{"formula": "TiNb3P4", "sg": "Pmm2", "xc": "r²SCAN", "E_form [eV/atom]": -0.87}
{"formula": "ordered Ba0.5Ca0.5Se0.5Te0.5", "sg": "Cm, No. 8", "xc": "r²SCAN", "E_form [eV/atom]": -2.13}
{"formula": "CuCrO2", "sg": "P63/mmc", "case": "spins parallel", "lab value": "CuCrO2 (R-3m): ordered moment 2.8 μB (for Cr, give or take 0.2, the largest moment of an elliptical helix, at 5 K, by neutron diffraction, on a single crystal)", "xc": "HLE17", "maximum site-projected spin moment [Bohr magnetons]": 3.040}
{"formula": "Ca3Nb2O8", "sg": "R-3m", "xc": "MACE-MPA-0 (machine-learned potential)", "E_form [eV/atom]": -2.97}